First-principles data

Crystal  Space group  System  Theory  Remark  Result  measured
InAl2As3  Imm2  (010) surface, 6.2 Å film  PBEsol+D3(BJ)  -  ionization energy 5.21 eV  -
wurtzite BeSe (11-20) surface  -  film thickness 14.6 Å  rSCAN  doubtful: it includes the strain energy of another functional's geometry  surface energy 0.49 J/m²  -
HfO2  P42/nmc  -  PET-OMAD-S (machine-learned potential)  -  volume 10.9 Å³ per atom  HfO2 (P21/c): volume = 11.53 Å³/atom (diffraction)
GeSi2N4  P21/m  neutral Si vacancy (site 2 of 2), 28-atom cell  DFT-PBE  -  net spin moment of the cell 3.994 μB; largest spin moment on one atom 0.349 μB  -
MgHgSeTe  P3m1  neutral O interstitial, 36-atom cell  DFT-PBEsol  -  theoretical gap between filled and empty levels 0.000 eV  -
ZrSnSi2O8  Immm  -  DFT-PBEsol  doubtful: it includes the strain energy of another functional's geometry  formation energy -2.53 eV per atom  -
2H-SiC (10-10) surface  P63mc, no. 186  hydrogen-terminated film, 13.4 Å thick  r2SCAN+rVV10  doubtful: it includes the strain energy of another functional's geometry  surface energy relative to the bulk and H2 molecules 0.176 J/m²  -
orthorhombic tridymite (SiO2)  C2221  (110) surface, 13.1 Å film  DFT-PBE  -  electron affinity 4.43 eV  SiO2 (amorphous): electron affinity = 0.9 eV (300 K, approximate)
monoclinic As2Te3 (100) surface  -  film thickness 20.9 Å  DFT-PBEsol  -  electron affinity 4.37 eV  -
intermetallic AgCuNiSn (100) surface  Pmn21, no. 31  film thickness 4.5 Å  DFT-PBE  -  surface energy 0.82 J/m²  -
GaAlTe2 (gallium aluminum telluride)  -  2D sheet  optB86b-vdW  doubtful  electron affinity 3.49 eV  -
InS (indium sulfide)  Pnnm, no. 58  (010) surface plane, film thickness 16.0 Å  PBE+D3  doubtful: it includes the strain energy of another functional's geometry  surface energy 0.94 J/m²  -
cubic Cs2AgSbCl6  -  -  DFT-PBE  doubtful: it includes the strain energy of another functional's geometry  formation energy -1.33 eV per atom  -
ZrS  P4/nmm  (110) surface, 7.7 Å film  DFT-PBE  -  theoretical band gap 0.00 eV  bulk ZrS (NaCl type, Fm-3m): band gap = 0 eV (a metal, no gap)
MgHgZnTe3 (magnesium mercury zinc telluride)  P3m1, no. 156  neutral Hg monovacancy, supercell size: 24 atoms, reference: pure elements  WC  doubtful: it includes the strain energy of another functional's geometry  formation energy 1.78 eV  -
NbMoS4 (niobium molybdenum sulfide)  Cm, no. 8  Ta replacing Nb, 25% Ta doping  r2SCAN+D3(BJ)  -  lattice constant a 12.18 Å; lattice constant b 3.261 Å; lattice constant c 5.655 Å; mean distance from the doped site to its 6 nearest neighbours 2.442 Å; change in volume per atom 0.086 %  -
zinc blende AlP  -  -  DFT-PBE  -  volume 20.9 Å³ per atom  -
ZnTe (zinc telluride)  -  (110) surface plane, film thickness 17.2 Å  DFT-PBE  doubtful: it includes the strain energy of another functional's geometry  surface energy 0.23 J/m²  surface energy = 0.56 J/m² ((110) face, fracture energy, fracture experiments)
Al2SeS  R3m  sheet, 2 layers  r2SCAN+D3(BJ)  -  ionization energy 6.06 eV  -
intermetallic CoFe  -  (010) thin film, approximately 12 Å thick, {110} in cubic notation  WC  -  magnetic moment 2.17 μB per atom  -
half-Heusler TaCoSb  -  neutral Ta monovacancy, 24 atoms/cell  DFT-PBEsol  doubtful  density of states within about 0.4 eV of the Fermi level 0.552 states/eV per atom  -
vacancy-ordered double perovskite Rb2SnBr6  Fm-3m  -  DFT-HSE06  -  theoretical gap between filled and empty levels 2.328 eV  -
intermetallic Zr2Au (100) surface  I4/mmm, no. 139  film thickness 8.3 Å  r2SCAN+rVV10  doubtful: it includes the strain energy of another functional's geometry  surface energy 2.13 J/m²  -
monoclinic NaOH  P21/m, no. 11  -  MS2  -  theoretical smallest direct gap 3.407 eV  -
ScBi2FeO6 (scandium bismuth iron oxide)  R3, no. 146  -  DFT-PBEsol  not the ground state  shear modulus (Hill average) 43.04 GPa; Young's modulus (Hill average) 114.3 GPa; elastic constant C11 216.4 GPa; elastic constant C12 123.6 GPa; elastic constant C13 57.98 GPa; elastic constant C33 136.2 GPa  -
In2Al2PAs3  R3m, no. 160  neutral As monovacancy (next to 4 In), 32 atoms/cell  DFT-PBEsol  -  theoretical gap between filled and empty levels 0.000 eV  -
NaCl-type InTe (001) surface  -  film thickness 9.4 Å  DFT-PBE  -  density of states within about 0.2 eV of the Fermi level 0.438 states/eV per atom  -
Ga2TeSe  P3m1, no. 156  -  PET-OMat-S+D3(BJ) (machine-learned potential)  -  bulk modulus 29 GPa  -
CuPt-ordered InGaAs2  -  -  PBE0  -  theoretical band gap 1.19 eV  Ga0.5In0.5As (alloy, F-43m): band gap = 0.72 eV (polycrystal, 300 K, direct, n = 5e16 to 2.5e18 cm-3, photoconductivity)
In4NP2As (11-20) surface  R3m, no. 160  film thickness 6.1 Å  RPBE  -  electron affinity 4.11 eV  -
intermetallic Au3In (100) surface  Pmmn, no. 59  film thickness 4.7 Å  DFT (LDA)  -  density of states within about 0.2 eV of the Fermi level 0.382 states/eV per atom  -
InGaAlN3 (indium gallium aluminum nitride)  Cm, no. 8  (010) surface plane, film thickness 14.7 Å  DFT-PBEsol  -  mean distance to the nearest neighbour 1.922 Å; distance between the film's outermost nuclei 13.18 Å; shortest distance between two atoms 1.808 Å  -